How well do first-principles methods describe C8H8ClN3S (P-1)?

Volume: calculated: r2SCAN+rVV10 10.78 Å³/atom | measured: 11.30 Å³/atom (173 K, diffraction)